Calculated properties

A Te-for-S substitution (TeS) in Ta14AuS2 in R-3 (1 in 4) was studied in DFT (r2SCAN), where its lattice constant a equals 7.485 angstrom, its unit cell dimension c equals 18.54 angstrom, its ⟨d_NN⟩ (dopant site, 6-fold coordination) equals 2.669 angstrom and its ΔV_atom/V_atom equals 2.119 %.
NpAl3 in Pm-3m was studied in DFT-PBEsol, where its lattice constant a equals 4.205 angstrom. Measurements on it find a = 4.26 Å (AuCu3 type, X-ray diffraction).
Within DFT (r2SCAN), β-RhBi2 is found to have a lattice constant a of 6.899 angstrom, a lattice parameter b of 7.110 angstrom, a unit cell dimension c of 7.130 angstrom, a ρ of 10.94 g/cm^3, a mean nearest-neighbour distance of 2.757 angstrom and a shortest nearest-neighbor distance of 2.710 angstrom. In experiments on RhBi2 (P-1), a = 6.743, b = 7.03, c = 7.067 Å (295 K, X-ray diffraction, on the paper's own axes). In experiments on RhBi2 (arsenopyrite, P21/c), the density is 11.86 g/cm³ (298 K).
A Ga-for-Sb substitution (GaSb) in Hf4SbAs2P in P-6m2 (1 in 4) was studied in DFT (r2SCAN), where its lattice constant a equals 3.798 angstrom, its unit cell dimension c equals 12.89 angstrom, its ⟨d_NN⟩ (dopant site, 6-fold coordination) equals 2.789 angstrom and its ΔV_atom/V_atom equals -0.733 %.
A Mo-for-Zr substitution (MoZr) (7-fold site) in Zr3CoSi3 in C2/m (1 in 18) was studied in DFT (r2SCAN), where its lattice constant a equals 9.907 angstrom, its lattice parameter b equals 3.829 angstrom, its unit cell dimension c equals 12.77 angstrom, its ⟨d_NN⟩ (dopant site, 7-fold coordination) equals 2.742 angstrom and its ΔV_atom/V_atom equals -1.169 %.
Within DFT-PBEsol, RhCo2 in Fd-3m is found to have a lattice constant a of 6.558 angstrom.
MgCd2SSe2 in P3m1 was studied in DFT-PBEsol, where its lattice constant a equals 3.885 angstrom, its unit cell dimension c equals 9.513 angstrom, its ρ equals 5.863 g/cm^3, its mean nearest-neighbour distance equals 2.723 angstrom and its shortest nearest-neighbor distance equals 2.647 angstrom.
Within DFT (r2SCAN), CrRh3 in Pm-3m is found to have a lattice constant a of 3.787 angstrom.
W2SnTe4Se2 in P1 was studied in rev-vdW-DF2, where its lattice constant a equals 3.354 angstrom, its lattice parameter b equals 7.222 angstrom, its unit cell dimension c equals 10.51 angstrom, its ρ equals 7.934 g/cm^3, its mean nearest-neighbour distance equals 2.693 angstrom and its mean Te–neighbor distance (3 nearest neighbors) equals 2.927 angstrom.
Ti2Pt3S5Se5 in P1 was studied in r²SCAN+D3(BJ), where its lattice constant a equals 3.564 angstrom, its lattice parameter b equals 8.371 angstrom and its unit cell dimension c equals 10.94 angstrom.
Within DFT (r2SCAN), a Mn-for-Cu substitution (MnCu) in Cu3TaS3Te in R3m (1 in 12) is found to have a lattice constant a of 8.101 angstrom, a unit cell dimension c of 9.400 angstrom, a ⟨d_NN⟩ (dopant site, 6-fold coordination) of 2.610 angstrom and a ΔV_atom/V_atom of 0.770 %.
Within DFT (r2SCAN), Pd3As2 in Ibam is found to have a lattice constant a of 6.319 angstrom, a lattice parameter b of 10.27 angstrom, a unit cell dimension c of 5.153 angstrom, a ρ of 9.317 g/cm^3, a mean nearest-neighbour distance of 2.470 angstrom and a shortest nearest-neighbor distance of 2.458 angstrom.
Within DFT (r2SCAN), a Nb-for-Ti substitution (Nb_{Ti}) in TiVMo2O6 in R3 (1 in 4) (remark: doubtful: the cells may differ in a second way, such as a distortion that only some of them made, so their differences needn't come from the stated change) is found to have a lattice constant a of 4.969 angstrom, a unit cell dimension c of 15.05 angstrom, a ⟨d_NN⟩ (dopant site, 6-fold coordination) of 2.117 angstrom and a ΔV_atom/V_atom of -0.064 %.
Within hybrid DFT (HSE06), In4AlP5 in I-4m2 is found to have a lattice constant a of 4.106 angstrom, a unit cell dimension c of 29.07 angstrom, a ρ of 4.343 g/cm^3, a mean nearest-neighbour distance of 2.502 angstrom and a shortest nearest-neighbor distance of 2.409 angstrom.
Within DFT (r2SCAN), a Co-for-Al substitution (CoAl) in Ni2AlO4 in I4_1/amd (1 in 4) is found to have a lattice constant a of 5.752 angstrom, a unit cell dimension c of 8.039 angstrom, a ⟨d_NN⟩ (dopant site, 4-fold coordination) of 1.919 angstrom and a ΔV_atom/V_atom of 0.425 %.
Within DFT (r2SCAN), LiFeO3 in R-3 is found to have a lattice constant a of 4.823 angstrom and a unit cell dimension c of 13.77 angstrom.
Within DFT (r2SCAN), a Pb-for-Bi substitution (PbBi) in Bi2O2Te in I4/mmm (1 in 10) is found to have a lattice constant a of 3.985 angstrom, a unit cell dimension c of 13.11 angstrom, a ⟨d_NN⟩ (dopant site, 4-fold coordination) of 2.512 angstrom and a ΔV_atom/V_atom of 2.296 %.
An Au-for-Ni substitution (AuNi) (site 2 of 3) in Ni8In2Bi in P4/mmm (1 in 32) was studied in DFT (r2SCAN), where its lattice constant a equals 3.731 angstrom, its unit cell dimension c equals 11.02 angstrom, its ⟨d_NN⟩ (dopant site, 12-fold coordination) equals 2.688 angstrom and its ΔV_atom/V_atom equals 1.462 %.
S substituting for Se (site 2 of 4) in InGaSe2 in P-6m2 (1 in 24) was studied in r²SCAN+D3(BJ), where its lattice constant a equals 3.875 angstrom, its unit cell dimension c equals 32.98 angstrom, its ⟨d_NN⟩ (dopant site, 3-fold coordination) equals 2.387 angstrom and its ΔV_atom/V_atom equals -0.489 %.
Mn substituting for Cu in Cu3Sn in P63/mmc (8.33% Mn) was studied in DFT (r2SCAN), where its lattice constant a equals 5.523 angstrom, its unit cell dimension c equals 4.321 angstrom, its ⟨d_NN⟩ (dopant site, 12-fold coordination) equals 2.728 angstrom and its ΔV_atom/V_atom equals 1.523 %.
Within DFT (r2SCAN), CaPb4S5 in Immm is found to have a lattice constant a of 4.180 angstrom, a lattice parameter b of 5.929 angstrom and a unit cell dimension c of 21.02 angstrom.
A Cu-for-Cd substitution (CuCd) in MgCdHg2Se4 in I-42m (1 in 4) was studied in DFT (r2SCAN), where its lattice constant a equals 6.056 angstrom, its unit cell dimension c equals 12.17 angstrom, its ⟨d_NN⟩ (dopant site, 4-fold coordination) equals 2.423 angstrom and its ΔV_atom/V_atom equals -2.127 %.
Bi2Te2S in C2/m was studied in r²SCAN+D3(BJ), where its lattice constant a equals 7.371 angstrom, its lattice parameter b equals 4.254 angstrom, its unit cell dimension c equals 10.44 angstrom, its ρ equals 7.363 g/cm^3, its mean nearest-neighbour distance equals 3.014 angstrom and its mean S–neighbor distance (6 nearest neighbors) equals 3.005 angstrom. Experimentally, Bi2Te2S (tetradymite, R-3m) has a density of 7.3 g/cm³ (natural mineral).
Within DFT (r2SCAN), Ta6WMo5 in Immm is found to have a lattice constant a of 4.558 angstrom, a lattice parameter b of 6.439 angstrom, a unit cell dimension c of 13.62 angstrom, a ρ of 14.53 g/cm^3, a mean nearest-neighbour distance of 2.780 angstrom and a shortest nearest-neighbor distance of 2.779 angstrom.